Simulation summary

Formula & Symmetry & Functional & Result & measured \\
\hline
ZnAl2S4 & Fd-3m & DFT-PBEsol & volume 17.7 Å³/atom & volume = 17.88 Å³/atom (diffraction) \\
scandium nickel phosphide (ScNiP) & F-43m & DFT-PBEsol & Poisson's ratio (Hill average) 0.271; longitudinal speed of sound in a polycrystal 6.969 km/s; transverse speed of sound in a polycrystal 3.904 km/s; elastic Debye temperature 527.3 K & - \\